Simulation summary

According to r²SCAN+rVV10, BeTe (space group P63mc) has an average volume per atom of 22 A^3/atom.
According to our DFT code (r²SCAN), InP with 15% AlP, doped with 10^18.3 cm⁻³ Mg, grown at 720 °C with anion share 0.75 and 10^−1 bar of hydrogen, annealed at 550 °C (remark: in holes, at the solubility limit) has a doping limit in cm⁻³ (log10) of 18.69.
According to DFT (PBEsol), ⅔ I + ⅓ F on Ge(111) at −2% strain has a surface grafting energy of -0.491 eV per site.
At the VASP (LDA) level, Ce-doped {Ca9Y3}[Sc8](Si9Al3)O48 shows an emission energy of 2.408 eV and a phonon broadening at 300 K of 247 meV.
At the the study of a defect (r²SCAN, against HSE06's band edges) level, K at the Pb position (KPb) in Pb3Ta2Nb2O13 (space group Pmma) shows a defect formation energy for a midgap Fermi level, minimized over the allowed atomic chemical potentials of 0.16 eV, a defect emission peak energy of 1.16 eV and a classical capture barrier height in the configuration coordinate diagram of 0.30 eV.
According to our DFT code (PBEsol), Si: the Si(001) surface with 4 Ge added, structure 7cc7fa has an energy relative to the initial configuration of -2.21 eV.
According to r2SCAN meta-GGA, Co2NiAl3 (space group P-3m1) has an average volume per atom of 12 A^3/atom.
According to r2SCAN meta-GGA, LiHf2Os3Si3 (space group Amm2) has a net spin moment of 0.0 Bohr magnetons per atom.
At the r²SCAN+rVV10 level, LuSI (space group Pmmn) shows an average volume per atom of 32 A^3/atom.
According to r²SCAN+rVV10, PbThOS2 (space group P4/nmm) has a net spin moment of 0.0 Bohr magnetons per atom.
According to r²SCAN+rVV10, K3SbS4 (space group Cmc21) has an average volume per atom of 28 A^3/atom. In the lab, it shows a volume of 29.12 Å³/atom (diffraction).
At the r2SCAN meta-GGA level, LaTi3SnSb3 (space group P3m1) shows a formation energy from the elements of -0.6 eV per atom.